DFT results

| formula | symmetry | case | theory | remark | result | experiment |
|---|---|---|---|---|---|---|
| TaNbC2 | P-6 | +2.25% uniaxial strain along [0001] | PBE | - | cell volume per atom 12.3 Å^3/atom | - |
| YScAlN3 | Imm2 | - | PBE | - | directional harmonic mean hole mass ⟨1/mh*⟩⁻¹ 0.388 m_0 | - |
| Ni3Sb | R-3m | - | LDA | - | electronic density of states near the Fermi level (within about 0.2 eV) 1.621 states/eV per atom; mean Fermi velocity ⟨vF⟩ 1.667 10⁵ m/s; degree of spin polarisation around EF -58.76 %; largest single-site spin moment (m_max) 0.518 μB | - |
| BC8 silicon | - | (001) biaxial strain, ε = +1% | SCC-DFTB (tight binding) | - | lowest zone-center optical phonon frequency (negative if imaginary) 171.7 1/cm | - |
| La2NiZnS6 | R-3 | (0001) biaxial strain, ε = +2% | PBE | - | lattice parameter a 7.057 Å; unit cell dimension c 14.15 Å; crystallographic density Dx 4.852 g/cm3; nearest-neighbor distance averaged over all atoms 2.474 Å; minimum distance from Ni to its nearest neighbors 2.343 Å; maximum distance from Ni to its first-shell neighbors 2.343 Å | - |
| HfSiGe2 | P3m1 | - | MACE-MPA-0 (machine-learned potential) | without LO-TO splitting | top zone-centre optical mode 348 1/cm | - |
| TiWRu2 | P4/mmm | - | MACE-MPA-0 (machine-learned potential) | without LO-TO splitting | top zone-centre optical mode 271 1/cm | - |
| silica | C2 | - | PBEsol | - | cell volume per atom 17.3 Å^3/atom | SiO2 (P3221): volume = 12.56 Å³/atom (diffraction) |
| Tl2In2IClBr2 | P4mm | - | r²SCAN | - | cell volume per atom 33.3 Å^3/atom | - |
| cesium hexafluorostannate | Fm-3m | - | PBEsol | - | crystallographic density Dx 4.346 g/cm3; nearest-neighbor distance averaged over all atoms 2.264 Å; lattice parameter a 9.134 Å; avg. NN distance at the Sn site (6 neighbors) 1.985 Å | - |
| Si2SbAsTe5 | P3m1 | keeping the Ge2SbAsTe5 lattice | PBE | doubtful: the gap is so narrow that the bands may be crossed or inverted | computed smallest direct gap 0.204 eV | - |
| ZrMoH | Amm2 | - | revPBE | - | electronic density of states near the Fermi level (within about 0.2 eV) 0.640 states/eV per atom; mean Fermi velocity ⟨vF⟩ 4.801 10⁵ m/s | - |